Crystal; Symmetry; System; Method; Longitudinal wave speed cL in a polycrystal [km s⁻¹]; Isotropic aggregate VS [km s⁻¹]; ΘD (elastic) [K]; expt.
face-centered cubic lead; -; -; EAM (force field); 2.203; 0.652; 71.55; longitudinal speed of sound 2160 m/s (293 K), transverse speed of sound 690 m/s (polycrystal, 293 K, isotropic, unbounded solid), Debye temperature 105 K (compiled low-temperature limit)
B2 nickel monoaluminide; Pm-3m; at a pressure of 2.5 GPa; PET-OMAD-S (machine-learned potential); 6.423; 3.256; 480.6; -